Computed values

H4O11U3 in P1 by r²SCAN+rVV10 -> density 6.56 g/cm³, energy above competing phases 62 meV/atom, cohesive energy 5.72 eV/atom
Al2N2O2Si in P21/m by AFQMC on cohesion (with the RPA's size correction) -> cohesive energy by AFQMC 6.14 eV per atom, share of the cohesive energy that comes from correlation 32 %
BNiRe in Pnma by r2SCAN meta-GGA -> net moment 0.00 μB/atom
NaO5V2 in Pmmn by r²SCAN+rVV10 -> density 3.62 g/cm³, energy above competing phases -17 meV/atom, cohesive energy 5.76 eV/atom; vs measured: NaO5V2 (α', Pmn21): density = 3.47 g/cm³ (X-ray density from lattice constants)
YCu3BeS4 in Pc by DFT (PBE) -> net moment 0.00 μB/atom
K2PdAs2 in Cmcm by r2SCAN meta-GGA -> energy of formation -0.63 eV/atom
Be3Eu2P2Si in P3m1 by r2SCAN meta-GGA -> net moment 1.75 μB/atom
NaLi2N in R-3m by r2SCAN meta-GGA -> energy of formation -0.17 eV/atom
NiP2Ti2 in P21/m by DFT (PBEsol) -> energy of formation -1.12 eV/atom
CrO2 in I41/amd by r²SCAN+U -> volume 10.4 Å³/atom; vs measured: CrO2 (P42/mnm): volume = 9.50 Å³/atom (diffraction)
Cs2I4Ni in I4/mmm by r²SCAN+rVV10 -> theoretical band gap 1.13 eV
CrNpO6 in P42/m by r²SCAN+U (remark: the magnetic order is undecided) -> net moment 0.00 μB/atom
Cu2CoSiO5 in C2/m by r²SCAN+U -> net moment 0.00 μB/atom
Rb4N5(N3)Br2 in Amm2 by r²SCAN+rVV10 -> net moment 0.00 μB/atom
HgO6V2 in C2/m by HSE06 hybrid DFT -> theoretical band gap 3.86 eV
ordered Cs0.5Rb1.5S in Pmc21 by r²SCAN+rVV10 -> net moment 0.00 μB/atom
Pb2Rb2S3 in C2/c by r²SCAN+rVV10 -> energy of formation -0.95 eV/atom
CaLaAgS3 in C2/m by r²SCAN+rVV10 -> density 4.52 g/cm³, energy above competing phases 89 meV/atom, cohesive energy 4.99 eV/atom
As2K2Ni in Cmcm, spin-restricted by r2SCAN meta-GGA -> volume 27.4 Å³/atom; vs measured: As2K2Ni (Cmcm): volume = 26.32 Å³/atom (diffraction)
AuCs3Se2 in R-3c, temperature: 300 by Boltzmann equation in PET-MAD (on a structure that the potential relaxed and DFT didn't) -> mean lattice thermal conductivity at 300 K by the Boltzmann equation in a learned potential 0.50 W/(m K), lattice thermal conductivity in its best direction at 300 K by the Boltzmann equation in a learned potential 0.50 W/(m K), lattice thermal conductivity in its worst direction at 300 K by the Boltzmann equation in a learned potential 0.50 W/(m K), ratio of the best direction's lattice thermal conductivity to the worst's at 300 K by the Boltzmann equation in a learned potential 1.08, mean lattice thermal conductivity with one isotope of each element at 300 K by the Boltzmann equation in a learned potential 0.50 W/(m K), mean width of the phonons, as a share of their frequency, at 300 K by the Boltzmann equation in a learned potential 5.9 %
GeMn4P3Sr2 in P4/mmm by r2SCAN meta-GGA -> states at Fermi level 0.04 per eV per atom
MnMoN2 in Pbcm by r2SCAN meta-GGA -> volume 10.1 Å³/atom
YAg2Si2 in I4/mmm by r2SCAN meta-GGA -> bulk modulus 106 GPa
Al2N3Sc in Cmc21 by HSE06 hybrid DFT -> theoretical least direct gap 4.18 eV